Benchmark for TaNiTe5 (Cmcm)

Plasma energy: lab: 2.6 eV (single crystal, along c, Drude-Lorentz fit to polarized infrared reflectance); 3.97 eV (single crystal, along a, Drude-Lorentz fit to polarized infrared reflectance) | calculated: r²SCAN+rVV10 2.98 eV; r²SCAN+rVV10, from the Fermi surface 2.98 eV